crystal & symmetry & case & observed & theory & remark & maximum zone-center phonon frequency (no LO-TO splitting) [cm^-1] \\
\hline
Ba$_{2}$MnZn$_{2}$As$_{2}$O$_{2}$ & No. 139 & biaxially strained by -0.5% in the (001) plane & - & r2SCAN & without LO-TO splitting & 405 \\
TiIrPtFe intermetallic & No. 47 & - & - & r2SCAN & doubtful; without LO-TO splitting & 250 \\
Ga$_{3}$AlAs$_{2}$Sb$_{2}$ & No. 25 & biaxially strained by -0.8% in the (100) plane & - & PBEsol & without LO-TO splitting & 348 \\
TiNb$_{5}$ intermetallic & No. 65 & P = 7.5 GPa & - & PBEsol & without LO-TO splitting & 238 \\
T′-La$_{2}$CuO$_{4}$ & - & biaxially strained by -0.75% in the (100) plane & unstrained La2CuO4 (Cmce): highest zone-centre phonon 684 cm⁻¹ (10 K, infrared reflectance with Kramers-Kronig analysis) & HISS & without LO-TO splitting & 526 \\
anti-CdI2-type Ti$_{2}$O & - & - & - & PBEsol & without LO-TO splitting & 506 \\
barium manganese antimonide BaMnSb & No. 129 & - & - & PBEsol & not the ground state; without LO-TO splitting & 172 \\
RuGe2 & C2/m & -0.5% uniaxial strain along [100] & - & PET-MAD-S 1.6 (machine-learned potential) & without LO-TO splitting & 317 \\
sodium barium antimonide Na$_{4}$BaSb$_{2}$ & No. 166 & - & - & r2SCAN & without LO-TO splitting & 201 \\
Y2Se3 & C2/m & +3% biaxial strain in the (001) plane, other dimensions held & - & HSE06 & without LO-TO splitting & 216 \\
Ga$_{5}$Al$_{2}$P$_{3}$Sb$_{4}$ & No. 160 & P = 3 GPa & - & PBEsol & without LO-TO splitting & 452 \\
ordered Cd$_{0.75}$Zn$_{0.25}$Te & No. 38 & uniaxial strain ∥ [100]: -3% & - & bond-order (force field) & without LO-TO splitting & 227 \\